Within r²SCAN, Zn at the Cu position ($\mathrm{Zn_{Cu}}$) (site 3 of 3) in Sr$_{2}$LaCu$_{9}$ in C2/m (1 of 27 replaced) is found to have a unit cell dimension a of 9.216 Å, a b of 5.317 Å, a length of lattice vector c of 9.020 Å, a doped-site bond distance d$_{avg}$, averaged over the 7 nearest neighbours of 2.636 Å and a ΔV/V (per-atom volumes) of 0.622 %. Within r²SCAN, L12 triiron aluminide in Pm-3m is found to have a unit cell dimension a of 3.640 Å. Within r²SCAN, As substituting for Te in Cu2CdSiS2Te2 in C2 (1 in 8) is found to have a unit cell dimension a of 12.28 Å, a b of 5.752 Å, a length of lattice vector c of 5.776 Å, a doped-site bond distance d$_{avg}$, averaged over the 4 nearest neighbours of 2.424 Å and a ΔV/V (per-atom volumes) of -1.515 %. Within r²SCAN, Ni at the Pd position ($\mathrm{Ni_{Pd}}$) in IrRh$_{6}$Pd in P4/mmm (1 of 4 replaced) is found to have a unit cell dimension a of 3.803 Å, a length of lattice vector c of 7.632 Å, a doped-site bond distance d$_{avg}$, averaged over the 12 nearest neighbours of 2.675 Å and a ΔV/V (per-atom volumes) of -0.844 %. Within HSE, Ru at the Zn position ($\mathrm{Ru_{Zn}}$) in gahnite (zinc aluminate) (1 of 4 replaced) is found to have a unit cell dimension a of 8.153 Å, a doped-site bond distance d$_{avg}$, averaged over the 4 nearest neighbours of 2.066 Å and a ΔV/V (per-atom volumes) of 2.725 %. Within r²SCAN, Li$_{2}$AgMnCl$_{6}$ in P1 is found to have a unit cell dimension a of 6.270 Å, a b of 6.349 Å and a length of lattice vector c of 6.808 Å. W substituting for Ti (site 3 of 3) in Ti5Pd in Cmmm (2.22% W) was studied in r²SCAN, where its unit cell dimension a equals 4.430 Å, its b equals 13.79 Å, its length of lattice vector c equals 3.226 Å, its doped-site bond distance d$_{avg}$, averaged over the 14 nearest neighbours equals 2.936 Å and its ΔV/V (per-atom volumes) equals -0.254 %. Sn$_{2}$Ge$_{2}$S$_{3}$Se$_{5}$ in P3m1 was studied in r2SCAN+D3(BJ), where its unit cell dimension a equals 3.649 Å and its length of lattice vector c equals 24.25 Å. S at the Se position ($\mathrm{S_{Se}}$) in Ag$_{5}$Se in P-62m (1 of 6 replaced) was studied in r²SCAN, where its unit cell dimension a equals 5.106 Å, its length of lattice vector c equals 4.773 Å, its doped-site bond distance d$_{avg}$, averaged over the 12 nearest neighbours equals 2.932 Å and its ΔV/V (per-atom volumes) equals -0.585 %. Within r²SCAN, Ru$_{3}$Te$_{8}$ in R-3 is found to have a unit cell dimension a of 9.340 Å and a length of lattice vector c of 10.93 Å. B substituting for Si in Si2GeSn in Fmm2 (1 in 16) was studied in r²SCAN, where its unit cell dimension a equals 4.011 Å, its b equals 9.577 Å, its length of lattice vector c equals 10.29 Å, its doped-site bond distance d$_{avg}$, averaged over the 4 nearest neighbours equals 2.171 Å and its ΔV/V (per-atom volumes) equals -2.855 %. Within HSE, Sc2HfSiO7 in Cm is found to have a unit cell dimension a of 6.523 Å, a b of 8.693 Å and a length of lattice vector c of 5.175 Å. TlCdF$_{2}$Br in P4mm was studied in r2SCAN+rVV10, where its unit cell dimension a equals 4.220 Å, its length of lattice vector c equals 6.623 Å, its crystal density equals 6.121 g/cm³, its mean nearest-neighbour distance equals 2.403 Å and its mean layer spacing equals 6.623 Å. Within r²SCAN, PbRu2O6 in P-31m is found to have a unit cell dimension a of 5.266 Å, a length of lattice vector c of 4.990 Å, a crystal density of 7.002 g/cm³, a mean nearest-neighbour distance of 1.995 Å and a minimum atomic pair distance r$_{min}$ of 1.932 Å. Within GGA-PBEsol, Bi substituting for Si in Mn2FeSi in I4/mmm (1 in 8) (remark: doubtful) is found to have a unit cell dimension a of 3.945 Å, a length of lattice vector c of 11.37 Å, a doped-site bond distance d$_{avg}$, averaged over the 8 nearest neighbours of 2.570 Å and a ΔV/V (per-atom volumes) of 3.837 %. VNi$_{2}$Te$_{3}$ in P2$_{1}$/m was studied in r2SCAN+D3(BJ), where its unit cell dimension a equals 7.384 Å, its b equals 3.652 Å, its length of lattice vector c equals 9.985 Å, its crystal density equals 7.137 g/cm³, its mean nearest-neighbour distance equals 2.493 Å and its conventional unit-cell parameter β equals 107.7 deg. NiVO$_{4}$ in C2/m was studied in GGA-PBEsol, where its unit cell dimension a equals 11.55 Å, its b equals 3.702 Å, its length of lattice vector c equals 6.301 Å, its crystal density equals 4.491 g/cm³, its mean nearest-neighbour distance equals 1.770 Å and its conventional unit-cell parameter β equals 107.7 deg. Within r²SCAN, In at the Cd position ($\mathrm{In_{Cd}}$) in Rb$_{4}$CdZnSn$_{2}$ in C2/m (25% In doping) is found to have a unit cell dimension a of 8.736 Å, a b of 11.38 Å, a length of lattice vector c of 6.514 Å, a doped-site bond distance d$_{avg}$, averaged over the 2 nearest neighbours of 2.767 Å and a ΔV/V (per-atom volumes) of -0.747 %. Within r²SCAN, Cu substituting for Ru in Nb6RuIn in Pm-3 (1 in 4) is found to have a unit cell dimension a of 5.216 Å, a doped-site bond distance d$_{avg}$, averaged over the 12 nearest neighbours of 2.901 Å and a ΔV/V (per-atom volumes) of -0.109 %. Within HSE, BaMgH$_{4}$ in Cmcm is found to have a unit cell dimension a of 4.164 Å, a b of 13.66 Å, a length of lattice vector c of 5.671 Å, a crystal density of 3.410 g/cm³, a mean nearest-neighbour distance of 2.048 Å and a minimum atomic pair distance r$_{min}$ of 1.873 Å. S at the O position ($\mathrm{S_{O}}$) (next to 1 Ga and 1 Ta) in Ba$_{4}$GaTaO$_{8}$ in Cmmm (1 of 24 replaced) was studied in r²SCAN, where its unit cell dimension a equals 5.891 Å, its b equals 13.19 Å, its length of lattice vector c equals 5.873 Å, its doped-site bond distance d$_{avg}$, averaged over the 2 nearest neighbours equals 2.387 Å and its ΔV/V (per-atom volumes) equals 3.904 %. Within GGA-PBEsol, MnPt$_{5}$P in P4/mmm is found to have a unit cell dimension a of 3.892 Å, a length of lattice vector c of 6.847 Å, a crystal density of 16.99 g/cm³, a mean nearest-neighbour distance of 2.517 Å and an average nearest-neighbor distance around P (CN = 8) of 2.423 Å. In experiments on it, a = 3.891, c = 6.921 Å (layered tetragonal, 296 K, single crystal X-ray diffraction). Within r²SCAN, Bi at the Sb position ($\mathrm{Bi_{Sb}}$) in Ti$_{6}$InSb$_{2}$ in P-62m (16.7% Bi doping) is found to have a unit cell dimension a of 7.285 Å, a length of lattice vector c of 3.747 Å, a doped-site bond distance d$_{avg}$, averaged over the 9 nearest neighbours of 2.885 Å and a ΔV/V (per-atom volumes) of 0.680 %. Within r²SCAN, BeGeAs$_{2}$ in I-42d is found to have a unit cell dimension a of 5.400 Å and a length of lattice vector c of 10.85 Å.